Simulation summary

Measurements on AuLi2Ge (F-43m) find a volume of 14.68 Å³/atom (diffraction). We ran r²SCAN on AuLi₂Ge (F4̄3m) and found that its volume is 14.7 Å3/atom.